GGA-PBEsol predicts that HfSiO4 (P2) (+3% shear strain between [001] and [010]) has an energy relative to the unstrained cell of 0.564 meV/atom and a shear stress of 0.384 GPa.

rigid-ion Morse (force field) gives Mg5ZnO6 (C2/m) (+1% biaxial strain in the (001) plane) an energy relative to the unstrained cell of 1.938 meV/atom and a mean in-plane stress, positive in tension of 3.212 GPa.

r²SCAN+D3(BJ) gives WMo2VS8 (Imm2) (+0.75% shear strain between [001] and [010]) a calculated band gap of 0.00 eV.

PET-OMAD-S (machine-learned potential) gives Sr2AsH (P4/mmm) (-3% biaxial strain in the (001) plane) a volume of 24.2 Å³ per atom.

Measurements on YCoGa5 (P4/mmm) find a = 4.213, c = 6.793 Å (HoCoGa5-type tetragonal, single crystal, 296 K, single-crystal X-ray diffraction). GGA-PBE predicts that YCoGa5 (P4/mmm) has a lattice constant a of 4.228 Å, a lattice constant c of 6.834 Å, a density of 6.749 g/cm³ and a mean distance to the nearest neighbour of 2.623 Å.

GGA-PBE predicts that Ga5ScN6 (P3m1) has a volume of 12.2 Å³ per atom.

PBE+D3(BJ) gives CaBiS2F (P4/nmm) a lowest optical phonon at the zone centre (negative if imaginary) of 30.48 cm⁻¹.

MACE-MPA-0 (machine-learned potential) predicts that Hg5S4Te (I-4m2) (+3% biaxial strain in the (100) plane, other dimensions held) has an energy relative to the unstrained cell of 15.66 meV/atom and a mean in-plane stress, positive in tension of 2.700 GPa.